crystal, symmetry, case, functional, remark, result, measured
rhombohedral InScAg₂Br₆, R3, -, r2SCAN meta-GGA, without LO-TO splitting, top optical phonon 217 cm⁻¹, -
cubic InPd₂Zn, Fm3̄m, -, PET-OMat-S (machine-learned potential), -, lowest optical phonon at the zone centre (negative if imaginary) 101.5 cm⁻¹, -
α-Ga2O3, R-3c, -2.4% biaxial strain in the (10-10) plane, r2SCAN meta-GGA, without LO-TO splitting, top optical phonon 738 cm⁻¹, "Ga2O3 (corundum, R-3c): highest zone-centre phonon 686.7 cm⁻¹ (film, Raman scattering)"
orthorhombic SeO₂, P2₁2₁2₁, -, DFT (PBEsol), -, volume 14.6 Å³ per atom, "SeO2 (P42/mbc): volume 14.75 Å³/atom (286 K, diffraction)"
tetragonal Co₂TaMg, P4/mmm, "(001) biaxial strain, ε = +0.8%", HISS, -, density of states within about 0.2 eV of the Fermi level 0.368 states/eV per atom; spin polarisation near the Fermi level -16.12 %; largest spin moment on one atom 1.730 μB, -
tetragonal CuSrBr₄, I4/mcm, -, DFT (PBEsol), doubtful; without LO-TO splitting, top optical phonon 216 cm⁻¹, -
cubic WNb, Fd3̄m, -1% [001] uniaxial strain, r2SCAN meta-GGA, without LO-TO splitting, top optical phonon 254 cm⁻¹, -
monoclinic CoY, P2₁/m, -, DFT (PBEsol), -, volume 19.2 Å³ per atom, -
tetragonal AlCu₃, P4/mmm, -, HSE12s, -, calculated band gap 0.00 eV, -
rhombohedral Zn₄PbSe₂Te₃, R3m, -, r2SCAN meta-GGA, -, volume 29.3 Å³ per atom, -
cubic antiperovskite MgNi₃C, -, -, DFT (PBEsol), -, lattice constant a 3.772 Å; density 6.571 g/cm³; mean distance to the nearest neighbour 2.042 Å; mean distance from Ni to its 2 nearest neighbours 1.886 Å, "a = 3.806 Å (cubic antiperovskite, powder)"
tetragonal Sn₂Au₅Ag, I4/mmm, -, DFT (PBEsol), -, calculated band gap 0.00 eV, -
rhombohedral LaCsS₂, R3m, -, HISS, -, calculated band gap 3.88 eV, -
tetragonal Mg₄K₂Cs₂SbAs₃, I4mm, "(001) biaxial strain, ε = -1.5%", PBEsol+D3(BJ), -, "energy relative to the unstrained cell 2.476 meV/atom; mean in-plane stress, positive in tension -0.958 GPa", -
monoclinic ordered Sn₀.₁Si₀.₃Ge₀.₆, Cm, -, r²SCAN+rVV10, -, calculated smallest direct gap 0.779 eV, -
La3Ag2Al, P-3m1, -, LAK, -, density of states within about 0.2 eV of the Fermi level 0.931 states/eV per atom, -
rhombohedral Al₂In₃AsSb₄, R3m, -, DFT (PBEsol), -, shear modulus (Hill average) 24.05 GPa; Young's modulus (Hill average) 61.98 GPa; elastic constant C11 84.99 GPa; elastic constant C12 33.38 GPa; elastic constant C13 27.64 GPa; elastic constant C33 92.35 GPa, -
monoclinic Al₃InAs₂SbP, Pm, -, DFT-LDA, -, hole mass (harmonic mean over directions) 0.179 m_e, -
tetragonal Si₄C₃Ge, I4̄2m, under an applied pressure of 2.5 GPa, r²SCAN0, -, calculated smallest direct gap 1.597 eV, -
monoclinic ordered CdS₀.₂₅Se₀.₇₅, Pm, "(001) biaxial strain, ε = +0.8%", PET-OMat-S (machine-learned potential), -, lowest optical phonon at the zone centre (negative if imaginary) 36.24 cm⁻¹, -
tetragonal Sn₃CuBa, I4mm, -, PBEsol+D3, doubtful: it includes the strain energy of another functional's geometry, energy of formation -0.44 eV per atom, -
tetragonal AgSrBa₂, P4mm, -, DFT (PBEsol), -, bulk modulus 16 GPa, -
trigonal MgLiNaS₂, P3m1, -, r2SCAN meta-GGA, -, lattice constant a 4.050 Å; lattice constant c 6.804 Å; density 2.034 g/cm³; mean distance to the nearest neighbour 2.501 Å, -
tetragonal Li₄IClBr₂, I4̄, -, DFT (PBEsol), -, lattice constant a 5.874 Å; lattice constant c 11.58 Å; density 2.909 g/cm³; mean distance to the nearest neighbour 2.459 Å, -